Simulation summary

- MnP2GeSe6 (C2): LDA net magnetization 0.50 Bohr magnetons per atom
- H4CoO2Cl2 (C2/m), tellurium incorporated on the chlorine sublattice (Te_Cl), 25% Te-doped: WC (remark: doubtful: the moment doesn't fit the electron count, so bands are partly filled on this k-mesh) net spin magnetization integrated over the cell 4.814 μ_B, largest on-site spin moment 2.220 μ_B
- ordered In0.75Ga0.25Te0.5Se0.5 (Cm), 2D slab, layer number N = 1: LDA calculated bandgap energy 1.33 eV
- rock-salt RbH (110) surface, film thickness 10.5 Å: PBEsol surface energy γ 0.28 J/m²
- Al2NP (C222), sulfur incorporated on the phosphorus sublattice (S_P), 1 in every 8, with +0.8% equibiaxial strain parallel to (110) in the ordered crystal's frame: PBE substitutional energy -1.23 eV
- hcp Y (11-20) surface (P6_3/mmc), film thickness 7.2 Å: rev-vdW-DF2 work function Φ 3.13 eV [experiment: Y (P63/mmc): work function 3.23 eV]
- ordered W0.5Mo0.5SSe (P-6m2), neutral selenium-on-sulfur antisite defect (Se_S), 24-atom simulation cell: rev-vdW-DF2 calculated width of the largest electronic gap close to E_F 0.854 eV, calculated ε(lowest unoccupied) − ε(highest occupied) 0.854 eV [experiment: W0.5Mo0.5SSe (alloy, P63/mmc): optical gap 1.74 eV (nanostructure, UV-Vis absorbance)]
- Ti2Ga (10-10) surface (P6_3/mmc), film thickness 15.5 Å: PBEsol work function Φ 3.93 eV